First-principles data

## Si3C (space group R3m, no. 160), -1% uniaxial strain along [0001]
PBEsol results
remark: doubtful: the k-mesh, or the interpolation on it, may be too coarse
cell parameter a: 3.313 Å
mass density: 2.823 g/cc
average nearest-neighbour interatomic distance: 2.009 Å
d_min(C–first shell): 1.899 Å
d_max from C to its first coordination shell: 1.988 Å

## GeSi3 (space group Pmn21), +1.5% biaxial strain in the (001) plane
PBEsol results
cell parameter a: 3.940 Å
lattice constant b: 7.883 Å
lattice parameter c: 5.412 Å
mass density: 3.100 g/cc
average nearest-neighbour interatomic distance: 2.375 Å
d_min(Ge–first shell): 2.404 Å

## rocksalt CaSe (space group Fm-3m, no. 225), -1.2% uniaxial strain along [111]
PBEsol results
cell parameter a: 5.866 Å
mass density: 3.919 g/cc
average nearest-neighbour interatomic distance: 2.933 Å
d_min(Ca–first shell): 2.933 Å
d_max from Ca to its first coordination shell: 2.933 Å
mean ε_trans: 0.341 %
experimental value: unstrained CaSe (Fm-3m): a = 5.924 Å, density = 3.82 g/cm³

## zincblende CuCl
PBE results
cell parameter a: 5.440 Å
mass density: 4.085 g/cc
average nearest-neighbour interatomic distance: 2.356 Å
experimental value: a = 5.406 Å (γ, cubic, 298 K), density = 4.14 g/cm³ (nantokite, measured specific gravity)

## ordered Hf0.5Ti0.5Si2 (space group Amm2, no. 38), -1% uniaxial strain along [100]
PBEsol results
cell parameter a: 3.561 Å
lattice constant b: 3.595 Å
lattice parameter c: 13.93 Å
mass density: 6.308 g/cc
average nearest-neighbour interatomic distance: 2.512 Å
d_min(Hf–first shell): 2.646 Å

## rhombohedral BiFeO3 (space group R3c, no. 161), -1% uniaxial strain along [1-100]
PBEsol results
cell parameter a: 5.513 Å
lattice parameter c: 13.66 Å
mass density: 8.601 g/cc
average nearest-neighbour interatomic distance: 2.007 Å
d_min(Bi–first shell): 2.299 Å
d_max from Bi to its first coordination shell: 2.455 Å
experimental value: unstrained BiFeO3 (R3c): density = 8.39 g/cm³ (polycrystal, X-ray); unstrained BiFeO3 (rhombohedral R3c perovskite): a = 5.58, c = 13.9 Å (298 K, hexagonal axes)

## SnPtS2Se2 (space group P3m1)
PBE+D3(BJ) results
cell parameter a: 3.708 Å
lattice parameter c: 10.76 Å
mass density: 6.946 g/cc
average nearest-neighbour interatomic distance: 2.545 Å
d_min(S–first shell): 2.437 Å
d_max from S to its first coordination shell: 2.607 Å

## TaMo (space group Cmmm)
PBEsol results
cell parameter a: 3.199 Å
lattice constant b: 4.606 Å
lattice parameter c: 4.443 Å
mass density: 14.05 g/cc
average nearest-neighbour interatomic distance: 2.737 Å

## Sn2Ge2S7Se (space group P3m1, no. 156), at 8 GPa
PBE+D3(BJ) results
cell parameter a: 3.485 Å
lattice parameter c: 20.95 Å
mass density: 5.171 g/cc
average nearest-neighbour interatomic distance: 2.476 Å
d_min(Sn–first shell): 2.516 Å
d_max from Sn to its first coordination shell: 2.621 Å

## MgCdCl4 (space group P2/m)
PBE+D3(BJ) results
cell parameter a: 6.230 Å
lattice constant b: 3.727 Å
lattice parameter c: 6.506 Å
mass density: 3.261 g/cc
average nearest-neighbour interatomic distance: 2.537 Å
cell angle beta (conventional cell): 110.2 degrees

## EuRu2CP (space group Cmcm, no. 63)
PBE+U results
cell parameter a: 3.933 Å
lattice constant b: 10.94 Å
lattice parameter c: 7.161 Å

## TiTa (space group Pmmn, no. 59)
PBEsol results
cell parameter a: 2.740 Å
lattice constant b: 4.710 Å
lattice parameter c: 5.356 Å
mass density: 10.99 g/cc
average nearest-neighbour interatomic distance: 2.740 Å